Calculations on Ca3SnTe4 (space group Pm-3m, cubic) with GGA-PBEsol yield a bulk modulus B0 of 42 GPa.
Calculations on 1T-vanadium diselenide (+1.6% biaxial strain in the (0001) plane, other dimensions held) with r²SCAN+D3(BJ) yield a ⟨dNN⟩ of 2.503 angstrom, a shortest bond length from Se to its first coordination sphere of 2.503 angstrom and a distance from selenium to the furthest atom in its first coordination sphere of 2.503 angstrom.
Calculations on ordered Sr0.5Ca0.5Sb2 (space group P-1, triclinic) with PET-OMat-S (machine-learned potential) yield a lowest zone-center optical phonon frequency (negative if imaginary) of 34.07 1/cm.
With optB88-vdW, we obtain for Hf2SnS6 (space group P-3m1) a calculated min. direct gap of 1.654 eV.
In experiments on unstrained AlAs (F-43m), the volume is 22.67 Å³/atom (diffraction). Calculations on NiAs-type aluminum arsenide (space group P63/mmc, hexagonal) (+1% uniaxial strain along [0001]) with SCAN yield a volume per atom of 18.1 Å³ per atom.
With optPBE-vdW, we obtain for TaMoN2 (space group Pmm2, orthorhombic) a volume per atom of 10.7 Å³ per atom.
With PET-OMat-S (machine-learned potential), we obtain for Zr2Ti2GeSi (space group P4mm, tetragonal) (remark: without LO-TO splitting) an ω_max(Γ) of 325 1/cm.
Calculations on YAgTeSe (space group Cmm2, orthorhombic) with GGA-PBEsol yield a hole effective mass (harmonic mean over directions) of 0.423 m₀, a Hill shear modulus of 24.16 GPa, a VRH Young's modulus of 62.60 GPa, a highest Γ-point phonon frequency of the simulation cell of 186.3 1/cm, a νH of 0.295 and a longitudinal wave speed cL in a polycrystal of 3.572 km s⁻¹.
When BaO (cubic) is measured, the static permittivity is 34 (at 1 MHz). With r²SCAN, we obtain for NiAs-type barium oxide a static dielectric constant of 23.3.
With GGA-PBEsol, we obtain for RuIrAu2 (space group I-4m2, tetragonal) (remark: without LO-TO splitting) an ω_max(Γ) of 196 1/cm.
Calculations on ordered Ge0.75Si0.25 (space group Pmma, orthorhombic) (+3% biaxial strain in the (010) plane, other dimensions held) with GFN1-xTB (tight binding) yield a lowest zone-center optical phonon frequency (negative if imaginary) of 57.78 1/cm.
With LDA, we obtain for Ti2W2CN (space group Imm2, orthorhombic) a calculated E_gap of 0.00 eV.